Computed values

| crystal | space group | system | experimental value | method | result |
|---|---|---|---|---|---|
| hexagonal Fe3GeSi2 | P6/mmm | - | - | r2SCAN meta-GGA | net spin moment 0.00 μB per atom |
| orthorhombic CaTeO4 | Pbcn | - | CaTeO4 (Pna21): volume 16.87 Å³/atom (293 K, diffraction) | r2SCAN meta-GGA | cell volume per atom 13.8 Å^3/atom |
| NiAsO3 | P1 | - | - | r2SCAN+U | volumetric mass density 5.02 g/cc; signed distance to the hull of all other phases (positive above) 55 meV atom⁻¹ |
| rhombohedral Zr2NiAl3(20-25) surface | R-3m | no spin | - | DFT (PBEsol) | work function Φ 3.97 eV |